Computed values

formula; space group; case; method; remark; work function Φ [eV]; experiment
cobalt nickel silicide (CoNiSi4); Pmmn; (1 0 0) slab, 5.7 Å thick; DFT-PBE; -; 4.90; -
Zr; -; film with its surfaces parallel to the (10-11) planes, thickness t ≈ 10 Å; RPBE+SOC; -; 3.70; -
molybdenum rhenium selenide (MoReSe4); Cm; two-dimensional crystal, 1L; DFT (LDA); -; 4.60; -
α-Fe(1 1 0) slab; -; 5.9 Å thick; DFT (r2SCAN); -; 4.96; work function = 5.12 eV ((110) face)
niobium phosphide (NbP); I41md; (1 1 0) slab, 3.5 Å thick; DFT (r2SCAN); -; 4.25; -
In; -; film with its surfaces parallel to the (001) planes, approximately 9 Å thick, with Au on the outermost In sites; DFT-PBEsol; -; 4.64; -
tantalum palladium sulfide (Ta2PdS6); C2/m; two-dimensional crystal, 1L; PBE+D3(BJ); -; 5.53; -
1T-TiSSe; P3m1; two-dimensional crystal, 1L; rev-vdW-DF2; -; 5.63; -
Mn-Ir compound Mn3Ir; P63/mmc; (10-10) slab, 8.8 Å thick; DFT (LDA); doubtful; 4.77; -
rhombohedral Ni3C(10-10) slab; -; 5.2 Å thick; DFT (LDA); -; 4.76; -
W-Rh compound WRh3; P63/mmc; (0001) slab, 6.6 Å thick; DFT-PBE; -; 5.20; -
yttrium bromide (YBr); P-3m1; two-dimensional crystal, number of layers: 3; r2SCAN+D3(BJ); -; 4.51; -
Al2SbAs; P4mm; two-dimensional crystal, number of layers: 4; DFT (LDA); doubtful; 4.64; -
Ru(1 1 0) slab; Fm-3m; 5.3 Å thick; DFT-PBEsol; -; 4.70; Ru (P63/mmc): work function = 4.52 eV (mean of literature values, surface cleanliness less certain)
molybdenum cobalt boride (MoCo2B4); Immm; (0 0 1) slab, 18.5 Å thick; DFT (r2SCAN); -; 5.05; -
ZrNbCN; P3m1; (11-20) surface, 7.8 Å film; DFT-PBE; -; 2.98; -
C40 NbSi2(0001) slab; P6222; 4.4 Å thick; DFT-PBE; -; 4.13; NbSi2 (P6222): work function = 4.18 eV (298 K)
V-Mn-Fe compound V2MnFe; P4/mmm; (1 1 0) slab, 4.0 Å thick; DFT (r2SCAN); doubtful; 4.46; -
MnB; -; (001) film, about 8 Å thick, with Fe for the outermost Mn; DFT-PBE; -; 4.80; -
MoSi2-type PdTi2(1 0 0) slab; -; 7.7 Å thick; DFT-PBEsol; -; 3.76; -
trigonal Te(0001) slab; -; 15.9 Å thick; hybrid DFT (HSE06); -; 4.86; Te (P3121): work function = 4.95 eV
δ′-Ti2N(0 0 1) slab; -; 8.8 Å thick; DFT (r2SCAN); -; 3.60; -
Ag-Sn compound AgSn2; Fm-3m; (1 1 1) slab, 15.7 Å thick; DFT (r2SCAN); -; 4.27; -
TiHfS2Se2; Pm; two-dimensional crystal, 1L; PBE+D3(BJ); -; 5.45; -